Computed values

## beta-Mn2V2O7 in C2/m, -1.6% biaxial strain in the (001) plane
hybrid DFT (HSE06) results
lowest q = 0 optical phonon frequency ν$_{opt}$ (minus sign if imaginary): 79.58 cm^-1

## monoclinic AgF$_6$Rb$_2$Tl in C2/m, no. 12, +2% uniaxial strain along [100]
hybrid DFT (HSE06) results
a-axis lattice constant: 11.32 Å
cell length b: 6.338 Å
c lattice constant: 6.518 Å
ρ: 5.261 g/cm3
mean distance to the closest neighbouring atom: 2.330 Å
shortest bond length from F to its first coordination sphere: 2.170 Å

## RbNa2Tl3I6 in C2/m
DFT (PBEsol) results
harmonic average of the effective mass of holes over crystal directions: 0.781 m0

## monoclinic ordered Ge$_{0.75}$Si$_{0.25}$C in Pm, no. 6
DFT (r2SCAN) results
average volume per atom: 12.2 Å³/atom

## monoclinic PS$_2$Sc in C2/c, no. 15
hybrid DFT (HSE06) results
electronic DOS in a window of about ±0.2 eV centered on the Fermi energy: 0.336 states/eV per atom

## tetragonal Ag$_2$O$_4$U in I4/mmm, no. 139
DFT (r2SCAN) results
enthalpy of formation: -1.88 eV per atom

## monoclinic C$_7$H$_4$Br$_2$O in P2$_1$, no. 4, on the lattice of C7H4Cl2O
r2SCAN+D3(BJ) results
theoretical min. direct gap: 2.590 eV

## tetragonal Cu$_2$Se$_4$ZnZr in I$\bar{4}$2m, no. 121
vdW-DF-cx results
enthalpy of formation: -0.54 eV per atom

## trigonal B$_2$F$_2$O$_3$Pb in P31m, no. 157
rev-vdW-DF2 results
enthalpy of formation: -2.55 eV per atom

## In2SSeTe in Pm
rev-vdW-DF2 results
enthalpy of formation: -0.45 eV per atom

## GaFe in Pm-3m
DFT (PBEsol) results
bulk modulus K: 199 GPa

## tetragonal Ag$_2$SrTe$_2$ in I4/mmm, no. 139
DFT (PBEsol) results
lowest q = 0 optical phonon frequency ν$_{opt}$ (minus sign if imaginary): 58.66 cm^-1

## Zr9Pd11 in I4/m, at 4 GPa
DFT (r2SCAN) results
a-axis lattice constant: 10.30 Å
c lattice constant: 6.764 Å
ρ: 9.209 g/cm3
mean distance to the closest neighbouring atom: 2.752 Å
shortest bond length from Pd to its first coordination sphere: 2.719 Å
maximum first-shell Pd–neighbour separation r$_{max}$: 3.382 Å
measured: Zr9Pd11 (I4/m) at ambient pressure: a = 10.31, c = 6.94 Å

## tetragonal PbY$_2$ in P4/nmm, no. 129
hybrid DFT (HSE06) results
bulk modulus K: 58 GPa

## La3CP in Cmcm
DFT (PBEsol) results
lowest q = 0 optical phonon frequency ν$_{opt}$ (minus sign if imaginary): 45.84 cm^-1

## orthorhombic Ni$_2$PtRu$_3$ in Cmmm, no. 65
SevenNet-0 (machine-learned potential) results
Voigt–Reuss–Hill shear modulus: 42.47 GPa
Hill Young's modulus E$_H$: 120.1 GPa
isotropic Poisson ratio (VRH): 0.414
polycrystalline longitudinal sound velocity: 4.736 km s⁻¹
transverse acoustic velocity v$_T$ in polycrystalline form: 1.818 km s⁻¹
Debye temperature from elastic constants: 259.3 K

## MgScTi4Co6 in I4/mmm, at 5 GPa
DFT (PBEsol) results
a-axis lattice constant: 4.129 Å
c lattice constant: 17.93 Å
ρ: 6.676 g/cm3
mean distance to the closest neighbouring atom: 2.488 Å
shortest bond length from Co to its first coordination sphere: 2.424 Å
maximum first-shell Co–neighbour separation r$_{max}$: 2.920 Å

## trigonal Al$_2$Co$_7$Ru$_3$ in P3m1, no. 156
BEEF-vdW results
electronic DOS in a window of about ±0.4 eV centered on the Fermi energy: 1.115 states/eV per atom
spin polarization near E$_F$: -22.10 %
maximum spin magnetic moment on a single atom: 1.694 μ_B

## Cs5KBi2 in P-6m2
DFT (r2SCAN) results
a-axis lattice constant: 6.578 Å
c lattice constant: 12.06 Å
ρ: 4.122 g/cm3
mean distance to the closest neighbouring atom: 3.898 Å

## tetragonal Cu$_2$MnNi$_5$ in I4/mmm, no. 139, at 12 GPa
DFT (PBEsol) results
net magnetization: 0.54 Bohr magnetons per atom

## Ni5CuIn9 in P31m
AM05 results
electronic DOS in a window of about ±0.4 eV centered on the Fermi energy: 0.307 states/eV per atom

## tetragonal Al$_3$NiPtRh in P4mm, no. 99
BLYP results
electronic DOS in a window of about ±0.2 eV centered on the Fermi energy: 0.368 states/eV per atom

## orthorhombic CuHg$_7$ in Fmmm, no. 69
LDA (VWN) results
electronic DOS in a window of about ±0.2 eV centered on the Fermi energy: 0.331 states/eV per atom

## rhombohedral AgCo$_3$TaTi in R3m, no. 160
PET-OMat-S (machine-learned potential) results
enthalpy of formation: 0.06 eV per atom